Computed values

Al6As4PSb in Cm was studied in PBE, where its lattice constant a equals 21.20 Å, its lattice constant b equals 4.084 Å and its lattice constant c equals 7.084 Å.
Within HSE06, In4GaAs5 in Cm is found to have a theoretical band gap of 0.34 eV. Experiment gives In0.8Ga0.2As (alloy, zinc blende, F-43m) a band gap of 0.51 eV (film, 300 K, photoluminescence).
KLiAu2S2(010) surface in Amm2 (film thickness 14.7 Å) was studied in PBEsol (remark: doubtful: the cells may differ in a second way, such as a distortion that only some of them made, so their differences needn't come from the stated change), where its ionization potential equals 4.70 eV.
Within r²SCAN, MnP-type NiSi(100) surface (film thickness 5.1 Å) is found to have a work function of 4.95 eV. As measured, NiSi (Pnma) has a work function of 4.82 eV.
The point defect As_Se (site 2 of 3) in a sheet of Sb2Se3 (As doping level: 16.7%) was studied in PBEsol (remark: doubtful), where its work function equals 4.95 eV.
Within PBE0@PBE, InAlO3 in R32 is found to have a theoretical widest gap near the Fermi level of 4.882 eV and a theoretical gap between filled and empty levels of 4.882 eV.
A free-standing 2D crystal of 3R-GaSe (1-layer slab) was studied in PET-OMat-S+D3(BJ) (machine-learned potential), where its cleavage energy equals 0.30 J/m2.
The neutral point defect Va_In in InGaAl2N4 in I-4 (calculated in a cell of 32 atoms) was studied in PBE, where its theoretical widest gap near the Fermi level equals 0.787 eV and its theoretical gap between filled and empty levels equals 0.000 eV.
HfSiO4(110) surface in F-43m (film thickness 5.8 Å) was studied in HSE06@PBE, where its ionization potential equals 6.65 eV.
baddeleyite-type TiO2(001) surface in P2_1/c (film thickness 12.3 Å) was studied in PBEsol, where its mean distance to the nearest neighbour equals 1.840 Å, its distance between the film's outermost nuclei equals 11.95 Å and its shortest distance between two atoms equals 1.779 Å.
Al substituting for Si in MgSiO3 in C2/m (25% Al) was studied in HSEsol, where its theoretical widest gap near the Fermi level equals 4.636 eV, its theoretical gap between filled and empty levels equals 1.661 eV, its net spin moment of the cell equals 1 μB and its largest spin moment on one atom equals 0.501 μB. In experiments on undoped MgSiO3 (enstatite, Pbca), the band gap is 8.8 eV (300 K, normal-incidence specular reflectance).
InGaAsP(010) surface in Pmc2_1 (film thickness 21.5 Å) was studied in HSE06@PBE, where its theoretical band gap equals 1.16 eV.
Within PBE, Pb3SSe2(11-20) surface in P-3m1 (film thickness 6.5 Å) is found to have a surface energy of 0.51 J/m2.
Within PBE, the neutral point defect Ti_Hf in HfTiSi4 in Amm2 (calculated in a cell of 30 atoms) is found to have a density of states within about 0.4 eV of the Fermi level of 0.279 states/eV per atom.
The (001) surface of RuCu2 in I4/mmm (5.8 Å film) was studied in PBEsol (remark: doubtful: it includes the strain energy of another functional's geometry), where its surface energy equals 1.88 J/m2.
Within HSE06, a sheet of NiClBr in R3m (1 layer) is found to have a largest spin moment on one atom of 1.571 μB.